Simulation summary

r²SCAN run on Zr6CN3 in R3, +2.25% uniaxial strain parallel to [0001] finished: atomic volume = 14.9 Å³/atom
MACE-MPA-0 (machine-learned potential) run on magnesium cadmium zinc oxide MgCdZn2O4 in I4/mmm finished: atomic volume = 11.1 Å³/atom
r²SCAN run on tantalum vanadium oxide TaVO5 in Pm, lattice fixed to that of TaNbO5 (remark: doubtful) finished: me* = 0.84 mₑ
PBEsol run on cadmium copper gallium oxide CdCuGa4O8 in F-43m finished: density = 6.302 g/cm^3, mean nearest-neighbour distance = 2.002 Å, lattice parameter a = 8.501 Å, mean distance d_avg of the 4 nearest atoms from the Cu site = 2.015 Å
rigid-ion Morse (force field) run on anatase-type ZrO2 in I41/amd, -1.5% biaxial strain in the (001) plane finished: energy difference ΔE with respect to the unstrained lattice = 9.875 meV/atom, average in-plane stress (tensile positive) = -7.455 GPa
LAK run on ZrSiCSn in Pmm2 finished: density of states within about 0.2 eV of the Fermi energy = 0.613 states/eV per atom, mean Fermi velocity ⟨vF⟩ = 4.035 10⁵ m/s
PET-OMat-S (machine-learned potential) run on theta-aluminium oxide, +0.8% uniaxial strain parallel to [010] finished: atomic volume = 9.7 Å³/atom [expt.: unstrained Al2O3 (C2/m): volume = 9.37 Å³/atom (diffraction)]
PBE+D3(BJ) run on FePSe3 in R-3, pressure: 1.5 GPa (remark: doubtful) finished: lattice parameter a = 6.175 Å, length of lattice vector c = 16.27 Å, density = 6.001 g/cm^3, mean nearest-neighbour distance = 2.312 Å, distance from iron to the closest atom in its first coordination shell = 2.366 Å, longest Fe bond length in the first coordination shell = 2.384 Å
PET-MAD-S 1.6 (machine-learned potential) run on cesium cadmium lead fluoride Cs2CdPbF6 in Fm-3m finished: atomic volume = 20.0 Å³/atom
HSE06@PBE run on chalcopyrite silver gallium diselenide in I-42d finished: calculated electronic band gap = 1.10 eV [expt.: band gap = 1.83 eV]
PBE run on defect chalcopyrite cadmium gallium telluride in I-4 finished: min. optical phonon freq. at Γ (imag. as negative) = 49.61 1/cm
r²SCAN run on B1 tantalum monocarbide finished: density of states within about 0.2 eV of the Fermi energy = 0.299 states/eV per atom, mean Fermi velocity ⟨vF⟩ = 10.18 10⁵ m/s, G_Hill = 227.3 GPa, modulus of elasticity (Hill average) = 557.7 GPa, elastic stiffness c11 = 739.7 GPa, elastic stiffness c12 = 140.7 GPa [expt.: shear modulus = 216 GPa (room-temperature experiment of Brown et al. 1966), Young's modulus = 560 GPa, C11 = 550 GPa (B1, single crystal, neutron data), C12 = 150 GPa (B1, single crystal, neutron data)]
PBEsol run on hafnium chromium antimonide HfCrSb2 in P-3m1, +1% equibiaxial strain in (0001) finished: density of states within about 0.4 eV of the Fermi energy = 0.577 states/eV per atom, highest spin magnetic moment among all atomic sites = 2.722 μB, energy difference ΔE with respect to the unstrained lattice = 1.286 meV/atom, average in-plane stress (tensile positive) = 0.904 GPa
PBEsol run on lanthanum iron silicide LaFeSi in P4/nmm, -3% uniaxial strain parallel to [001] finished: lattice parameter a = 4.065 Å, length of lattice vector c = 6.810 Å, density = 6.576 g/cm^3, mean nearest-neighbour distance = 2.529 Å, distance from lanthanum to the closest atom in its first coordination shell = 2.967 Å, longest La bond length in the first coordination shell = 3.259 Å [expt.: unstrained LaFeSi (Cu2Sb type, P4/nmm): a = 4.052, c = 7.179 Å]
PET-OMAD-S (machine-learned potential) run on SnGe10Si in Pm finished: min. optical phonon freq. at Γ (imag. as negative) = 40.20 1/cm
MACE-MPA-0 (machine-learned potential) run on SnZr5N8 in R-3m finished: min. optical phonon freq. at Γ (imag. as negative) = 35.08 1/cm